First-principles data

(111)-oriented cubic nickel disilicide surface (#225), slab thickness = 12.4 Å; LDA (VWN) (remark: doubtful: it includes the strain energy of another functional's geometry); surface energy σ: 1.28 J/m^2
rhombohedral Sc₂InAl₂N₅ (#166), cadmium on the aluminum site, 1 of 8 replaced; DFT-PBE; cell length a: 3.133 Å; c-axis lattice parameter: 38.32 Å; average distance from the impurity site to the 6 nearest atoms: 2.283 Å; volumetric strain based on volume per atom: 2.455 %
rhombohedral Mg₂Cu₃Zn (#166), lithium on the zinc site, 1 of 4 replaced; DFT-PBE; cell length a: 5.054 Å; c-axis lattice parameter: 12.19 Å; average distance from the impurity site to the 6 nearest atoms: 2.494 Å; volumetric strain based on volume per atom: -0.163 %
(110)-oriented monoclinic SrHf₅ surface (#10), slab thickness = 5.6 Å; DFT (r2SCAN); DOS within ~0.2 eV of EF: 1.159 states/eV per atom
β-AlGaO₃; r2SCANh; calculated Eg: 5.06 eV; vs observed: AlGaO3 (alloy, R-3c): band gap 6.45 eV (film, XPS energy-loss onset)
AuTl2 (I4/mcm), neutral C interstitial, 24-atom cell; DFT (r2SCAN); DOS within ~0.4 eV of EF: 0.394 states/eV per atom
(101̄0)-oriented hexagonal Ta₂WN₃ surface (#189), slab thickness = 17.9 Å; DFT-PBEsol; surface energy σ: 2.74 J/m^2
hexagonal WMoS₄ (#187), tantalum on the tungsten site, 1 of 4 replaced; LAK (remark: doubtful: it includes the strain energy of another functional's geometry); energy of substitution: -0.85 eV
orthorhombic Mg₃ZnO₄ (#65), neutral antisite magnesium on the zinc sublattice, biaxially strained by -1% in the (001) plane ({110} in cubic notation), cell of 32 atoms; HSE06@PBE; calculated largest gap near EF: 5.590 eV; calculated energy separation between the highest filled and lowest empty states: 5.590 eV
(100)-oriented orthorhombic nickel germanide surface, slab thickness = 7.9 Å; rSCAN; DOS within ~0.2 eV of EF: 0.507 states/eV per atom
triclinic Bi₄S₃Te₃ (#2), neutral sulfur vacancy defect (6-fold site), 30-site supercell, all Δμ = 0 relative to the elemental phases; MACE-MPA-0+D3(BJ) (machine-learned potential); energy of formation: 2.07 eV
tetragonal WSi2 (I4/mmm), (110) surface, 20.4 Å film; DFT-PBEsol; E_vac − EF: 4.36 eV; vs observed: WSi2 (I4/mmm): work function 4.62 eV
SrPb3 (Pm-3m); WC; DOS within ~0.4 eV of EF: 0.432 states/eV per atom
AgCu₂Sn, (100) film, ~9 Å thick, indexed on the ordered crystal's axes, outermost Sn replaced by Ta; DFT-PBE; E_vac − EF: 4.65 eV
trigonal NiCuAl₃ (#156); MACE-MPA-0 (machine-learned potential); frequency of the lowest Γ-point optical mode (negative values denote imaginary frequencies): 154.6 cm⁻¹
BiSbTe2Se (R3m), sheet, 2 layers; LDA (VWN) (remark: doubtful: it includes the strain energy of another functional's geometry); cleaving energy: 0.36 J/m^2
monoclinic HfSn₃S₈ (#12), sheet, 2 layers thick; DFT-PBE; E_vac − E_VBM: 6.87 eV
In₄Te₃S, sheet; DFT (r2SCAN); nearest-neighbor distance averaged over all atoms: 2.727 Å; vertical height h between the lowest and highest atoms: 5.665 Å; cell length a: 4.229 Å; b-axis length: 7.295 Å; avg. distance from Te to its 3 NNs: 2.839 Å
B20 NiSi (P213); DFT-PBE; DOS within ~0.4 eV of EF: 0.360 states/eV per atom
tetragonal Pb₄Al₂TaNbO₁₂ (#139), neutral aluminum interstitial, 40-site supercell, all Δμ = 0 relative to the elemental phases; DFT-PBE; energy of formation: 2.24 eV
rhombohedral SnHfO₃ (#148), sheet, 2 layers thick; HSE06@PBE; calculated Eg: 3.45 eV
(100)-oriented orthorhombic CdZnF₄ surface (#65), slab thickness = 13.9 Å; PBE0@PBE; E_vac − E_CBM: 5.02 eV
(101̄0)-oriented trigonal TiNb₃Ru₆Al₂ surface (#164), slab thickness = 3.8 Å; rev-vdW-DF2; DOS within ~0.2 eV of EF: 0.879 states/eV per atom
GaAlN2 (P3m1), (11-20) surface, 6.3 Å film; DFT-PBE; E_vac − E_CBM: 3.54 eV